First-principles data

Formula, Symmetry, Case, Method, Remark, Result, expt.
ScGaAl2As4, I4/mmm, -, LAK, -, N(E) within ~0.2 eV of EF 0.314 states/eV per atom, -
In2SbAs, No. 115, "P-4m2 ordered phase, 67% dissimilar pairs", HSEsol, -, calculated bandgap energy 0.00 eV, "InAs0.50Sb0.50 (alloy, zinc blende, F-43m): band gap 0.11 eV (film, 5 K, magneto-infrared transmission)"
HgPtO2, No. 14, uniaxial strain ∥ [010]: -1%, PBE, -, calculated bandgap energy 0.40 eV, -
WNbSe2Te2, No. 187, -, rev-vdW-DF2, -, a-axis length 3.494 Å; cell parameter along the c axis 13.32 Å; density 8.139 g/cc; mean distance to the closest neighbouring atom 2.674 Å; smallest first-neighbour distance of tellurium 2.731 Å; maximum first-shell bond length around tellurium 2.731 Å, -
Cr2CaBaO6, No. 123, FM state, PBEsol+U, -, net magnetization 0.40 μ_B/atom, -
2H-CuAlO2, P63/mmc, -2.4% biaxial strain in the (0001) plane, rigid-ion Morse (force field), -, elastic strain energy 14.64 meV atom⁻¹; average in-plane stress (tensile positive) -10.46 GPa, -
Fe2CuF6, No. 136, -, PBE+U, -, a-axis length 4.726 Å; cell parameter along the c axis 9.985 Å, -
GaScO3, No. 155, lattice parameters set to InGaO3 values, LDA, -, electron band mass 0.41 m_0, -
Al3Ga2P3As2, No. 8, "(100) biaxial strain, ε∥ = -4.5%, ε⊥ = 0", PBE, -, electron band mass 0.33 m_0, -
TiZr3HfN5, No. 8, -, PET-MAD-S 1.6 (machine-learned potential), -, incompressibility 213 GPa, -
B2 NbRu, Pm-3m, -, PBEsol, without LO-TO splitting, ω_max(Γ) 134 cm⁻¹, -
Al2FeLaO6, No. 123, -, PBE, -, "density 5.497 g/cc; mean distance to the closest neighbouring atom 2.002 Å; a-axis length 3.742 Å; cell parameter along the c axis 7.437 Å; ⟨dNN⟩ (Fe site, 12-fold coordination) 2.612 Å", -
MgTe3, No. 113, -, PBEsol, doubtful, hole eff. mass (directional harmonic avg.) 0.320 m_0, -
HfZrTi2Nb2N6, P3m1, -, PBEsol, -, N(E) within ~0.4 eV of EF 0.389 states/eV per atom, -
Al2PAs, No. 160, -, r2SCAN+D3(BJ), -, electron band mass 0.32 m_0, -
iron platinum, No. 221, -, r2SCAN, not the ground state, net magnetization 1.81 μ_B/atom, FePt (P4/mmm): net moment 1.7 μB/atom